Calculated properties

When Tl2ZnGeS4 [I-42m] is calculated with r2SCAN+rVV10 shifted to the HSE06 gap, the calculated energy difference ΔE (absorption onset minus band gap) is 1.21 eV, the threshold energy for direct absorption of 10 per micrometer is 2.77 eV, the coefficient of direct absorption for 589 nm light is 0.12 per μm and the ideal PCE at 0.5 μm absorber thickness (direct transitions only) is 7.5 %. When Sr2PdRhO6 [C2/m] is calculated with r2SCAN shifted to the HSE06 gap, the calculated energy difference ΔE (absorption onset minus band gap) is 0.32 eV, the threshold energy for direct absorption of 10 per micrometer is 1.46 eV, the coefficient of direct absorption for 589 nm light is 59 per μm and the ideal PCE at 0.5 μm absorber thickness (direct transitions only) is 23.4 %. We ran r²SCAN on Al(SO4)(OH) [C2/c] and found that its occupation n_2p per O atom is 5.0 and its occupied O 2p band center relative to the valence band maximum is -3.30 eV. In experiments on Ti3Al (P63/mmc), the shear modulus is 59 GPa, the Young's modulus is 145 GPa (polycrystal, 298 K, stoichiometric binary), the Poisson's ratio is 0.31 (polycrystal, 298 K), the density is 4.3 g/cm³ (stoichiometric binary) and the bulk modulus is 113 GPa. We ran r²SCAN on D019 Ti3Al and found that its G-modulus is 65.3 GPa, its tensile modulus is 166 GPa, its transverse contraction ratio is 0.27, its crystal density is 4.28 g cm⁻³, its bulk modulus B is 121 GPa and its universal elastic anisotropy (AU) is 0.16. When Lu2MgFeO6 [P-1] is calculated with r2SCAN+U, the electron effective mass m* is 4.90 m_e. When Sr2FeAsO6 [Fm-3m] is calculated with HSE06, the calculated energy gap is 3.28 eV. We ran r2SCAN+U on CsRb2CeF6 [P2_1/c] and found that its energy separation to the next valence band of the same spin is 0.00 eV. We ran r2SCAN+U on hematophanite-type Pb4Fe3O8Br and found that its linear pressure coefficient of Eg is 9.1 meV/GPa, its calculated dE_g/d ln V is -0.73 eV, its calculated aV (lowest direct gap) is -0.73 eV, its volume dependence of the magnetic moment, ∂ln m/∂ln V is 0.06 and its bulk modulus B is 80.9 GPa.